Computed values

When CrVO5 (Pmn21) is calculated with r²SCAN+U, the atomic volume is 13.0 A^3/atom.

We ran r²SCAN+rVV10 on AlCu₂GaSe₄ (I4̄) and found that its atomic volume is 21.4 A^3/atom.

When Mo₂Ni₃Si Laves phase is calculated with r2SCAN, the atomic volume is 12.0 A^3/atom.

We ran r2SCAN on WC-type SeZr and found that its atomic volume is 20.1 A^3/atom.

We ran r2SCAN on Al₂O₁₂RhV₃ (C2/m) and found that its atomic volume is 11.1 A^3/atom.

We ran r2SCAN on PdSn₂ (Fm3̄m) and found that its atomic volume is 22.8 A^3/atom. As measured, PdSn2 (I41/acd) has a volume of 21.37 Å³/atom (diffraction).

We ran r2SCAN on ScSn₂Sr₂ (Cmcm) and found that its atomic volume is 32.9 A^3/atom.

When AsIrSe (P2₁3) is calculated with r²SCAN+rVV10, the atomic volume is 17.6 A^3/atom.

When Al₂As₂Te₂Th (P3̄m1) is calculated with HSE06+D3, the atomic volume is 29.3 A^3/atom.

We ran r²SCAN+rVV10 on BaSSe (Cc) and found that its atomic volume is 31.2 A^3/atom.

We ran r²SCAN+rVV10 on lautite (AsCuS) (Pnma) and found that its atomic volume is 19.0 A^3/atom. When AsCuS (Pnma) is measured, the volume is 19.37 Å³/atom (diffraction).

We ran r2SCAN on Pd₇Rh₆Th₄ (Im3̄m) and found that its atomic volume is 18.1 A^3/atom.

We ran r2SCAN on strontium thioaluminate (Cccm) and found that its atomic volume is 23.7 A^3/atom.

We ran r²SCAN+U on B₂FeInO₆ (R3̄) and found that its atomic volume is 9.7 A^3/atom.

We ran r2SCAN on hcp cadmium metal and found that its atomic volume is 22.1 A^3/atom. Experiment gives Cd (P63/mmc) a volume of 21.59 Å³/atom (diffraction).

When AsNbSi (Cmcm) is calculated with PBE, the atomic volume is 17.7 A^3/atom. Experimentally, AsNbSi (P4/nmm) has a volume of 16.04 Å³/atom (diffraction).

We ran r2SCAN on HNi₄Y₄ (P1) (spin polarisation off) and found that its atomic volume is 18.2 A^3/atom.

When Au₄MgMnZn₂ (R3̄m) is calculated with r2SCAN, the atomic volume is 16.2 A^3/atom.

We ran r²SCAN+rVV10 on Rh₇Si₆Te₈ (P2₁/c) and found that its atomic volume is 19.4 A^3/atom.

We ran r2SCAN on C₈Cs₃ (R3̄m) and found that its atomic volume is 30.5 A^3/atom.

We ran r2SCAN on Dy₅Pd₂Pt (Cmcm) and found that its atomic volume is 23.8 A^3/atom.

When Ag₂BaSi₂ (I4/mmm) is calculated with PBE, the atomic volume is 22.0 A^3/atom.

We ran r²SCAN+rVV10 on As₄IO₆Tl (P6/mmm) and found that its atomic volume is 18.4 A^3/atom.

We ran r²SCAN+rVV10 on AgBiEu (P6₃/mmc) and found that its atomic volume is 27.8 A^3/atom. Measurements on AgBiEu (P63/mmc) find a volume of 27.94 Å³/atom (diffraction).

We ran r2SCAN on ErNi2Sn2 (P21/m) and found that its atomic volume is 18.8 A^3/atom.

We ran r²SCAN+rVV10 on HgO₆Ta₂ (P3̄1m) and found that its atomic volume is 12.9 A^3/atom.

When magnesium metastannate (Pnma) is calculated with r2SCAN, the atomic volume is 11.0 A^3/atom.

We ran r2SCAN on Cu₅Ga (Pmmn) and found that its atomic volume is 11.9 A^3/atom.

When Na₂S₃Zr (C2/m) is calculated with r²SCAN+rVV10, the atomic volume is 20.7 A^3/atom.

When rock-salt LaSe (Fm-3m) is calculated with PBE, the atomic volume is 28.4 A^3/atom. When it is measured, the volume is 27.60 Å³/atom (diffraction).

When AsRhZr (F4̄3m) is calculated with r²SCAN+rVV10, the atomic volume is 18.5 A^3/atom.

We ran optB86b-vdW on NdSeTe₂ (Cmcm) and found that its atomic volume is 28.9 A^3/atom. In experiments on it, the volume is 28.31 Å³/atom (diffraction).